formula	space group	case	theory	remark	bulk modulus [GPa]	measured
Ni3Cu5	P2/m	-	EAM (force field)	-	152	-
In2NP	Pmc2_1, #26	-	PBE	-	82	-
SSeTe2Zn4	P2/m, #10	-	MACE-MPA-0 (machine-learned potential)	-	61	-
C2N2Ti3V	Cm, #8	-	GFN1-xTB (tight binding)	-	248	-
CdSnSeTe	P3m1	-	PET-OMat-S (machine-learned potential)	-	27	-
zirconium nitride fluoride	F-43m, #216	-	r2SCAN	-	218	-
HfW	Cmmm, #65	-	PBE	-	182	-
NaCl-type lutetium(III) nitride	-	-	PET-OMat-S (machine-learned potential)	-	155	-
ZrSiC2	P3m1	-	PBE	doubtful: the cell is unstable against strain in DFT	158	-
CPbY3	Pm-3m, #221	at the lattice parameters of La3PbC	PBE	-	30	-
magnesium tin nitride	R3m, #160	-	PET-OMAD-S (machine-learned potential)	-	120	-
Ti2Si3C5	R3m	-	PBEsol	-	196	-
CoCuNi2	R3m, #160	-	MACE-MPA-0 (machine-learned potential)	-	188	-
wurtzite cadmium(II) telluride	-	-	PET-OMAD-S (machine-learned potential)	-	40	CdTe (zincblende, F-43m): bulk modulus = 42 GPa (powder, high-pressure XRD)
As3Ga4Sb	P-43m, #215	-	PBE+D3(BJ)	-	61	-
BaCaO6Sn2	P4/mmm, #123	-	SevenNet-l3i5 (machine-learned potential)	-	143	-
elemental iron	Fm-3m, #225	-	AM05	-	317	Fe (bcc, Im-3m): bulk modulus = 168.3 GPa
CNVW	Pmm2, #25	-	MACE-MPA-0 (machine-learned potential)	-	310	-
InO6ScY2	R3, #146	-	SevenNet-l3i5+D3(BJ) (machine-learned potential)	-	149	-
AlGa3N5Tl	R3m, #160	-	PET-MAD-S 1.6+D3(BJ) (machine-learned potential)	-	176	-
CaCl6LaNa	P312, #149	-	AM05	-	29	-
RhCu	Pmma	-	MACE-MPA-0 (machine-learned potential)	-	163	-
In4PAs2Sb	Cm	-	PET-OMAD-S (machine-learned potential)	-	52	-
AgCrF6Rb2	Fm-3m, #225	-	SevenNet-l3i5 (machine-learned potential)	-	42	-